Computed values

Y4IrAg3 in P4/mmm | r2SCAN | V/N 22.8 A^3/atom
Cu3AgGe2S6 in P1, No. 1 | r2SCAN | V/N 19.2 A^3/atom
PtNiCu2Al6 in Cm, No. 8 | PBEsol | V/N 14.7 A^3/atom
YPt2Al in R-3m, No. 166 | SevenNet-l3i5 (machine-learned potential) | V/N 19.3 A^3/atom
γ′-NbCo3 | HSE06 | V/N 11.5 A^3/atom
Sb3Se2 in C2/m, No. 12 | PBEsol | V/N 27.0 A^3/atom
CaIn3Bi2 in C2/c | PBEsol | V/N 28.1 A^3/atom
ZrRh2 in Pnma, No. 62 | PBEsol | V/N 15.7 A^3/atom
ordered Mg0.5Zn0.5S0.5Se0.5 in R3m, No. 160 | PBEsol | V/N 22.5 A^3/atom
CdMgHgZnS4 in C2 | PBEsol | V/N 22.9 A^3/atom
ordered SrTe0.5Se2.5 in Cmm2, No. 35 | HSE06 | V/N 26.9 A^3/atom
SrMgPdGe2 in I-4m2 | r2SCAN | V/N 20.8 A^3/atom
ordered Hf2.5Zr0.5Co in Cm, No. 8 | SevenNet-l3i5 (machine-learned potential) | V/N 19.3 A^3/atom
SrIrIn4 in Pmma, No. 51 | PET-MAD-S 1.6 (machine-learned potential) | V/N 24.1 A^3/atom
ordered TaRhGa0.5Al0.5 in Amm2, No. 38 | SevenNet-l3i5 (machine-learned potential) | V/N 15.8 A^3/atom
BiInS3 in Pnma | r2SCAN+SOC | V/N 24.7 A^3/atom
HfSeH2 in R3m, No. 160 | PBEsol | V/N 11.6 A^3/atom
Li4H16AsP3C4O12 in P1 | MACE-MPA-0+D3(BJ) (machine-learned potential) (remark: doubtful: the cell isn't fully relaxed) | V/N 10.4 A^3/atom
In4SeS7 in Cm | LDA | V/N 21.9 A^3/atom
θ-Al2Cu in I4/mcm | MACE-MPA-0 (machine-learned potential) | V/N 14.9 A^3/atom [experimental value: volume 14.96 Å³/atom (diffraction)]
Rh6CuAg7 in Amm2 | PBEsol | V/N 14.9 A^3/atom
PuRu in Pm-3m, No. 221 | PBEsol (remark: doubtful) | V/N 18.3 A^3/atom [experimental value: volume 19.03 Å³/atom (diffraction)]
InAt3 in C2/m, No. 12 | PET-MAD-S 1.6+D3(BJ) (machine-learned potential) | V/N 40.2 A^3/atom
GaBi2 in I4/mmm | MACE-MPA-0 (machine-learned potential) | V/N 27.5 A^3/atom